Calculated properties

LDA predicts that rhombohedral ordered Ba₃Mg₀.₅Zn₀.₅O₄ in R32, no. 155 has an energy of formation of -2.64 eV/atom.
r2SCAN-L predicts that tetragonal Sr₂YLaIr in P4/mmm, no. 123 has an energy of formation of -0.07 eV/atom.
r2SCAN predicts that In5AlSb6 in P3m1 has an energy of formation of -0.23 eV/atom.
PBEsol gives monoclinic ordered In₀.₅GaAl₀.₅NAs in Cm, no. 8 an energy of formation of -0.29 eV/atom.
RPA@r2SCAN gives ScPtP in F-43m an energy of formation of -1.10 eV/atom.
optB88-vdW predicts that CrB-type SrSi has an energy of formation of -0.61 eV/atom. Experimentally, SrSi (Cmcm) has a formation enthalpy of -103.4 kJ/mol (powder, 298 K, Knudsen effusion mass spectrometry and weight loss).
r2SCAN gives trigonal In₂AlNAs₂ in P3m1, no. 156 an energy of formation of -0.31 eV/atom.
SevenNet-l3i5 (machine-learned potential) gives orthorhombic AsNbO₄ in Cmc2₁, no. 36 an energy of formation of -1.87 eV/atom.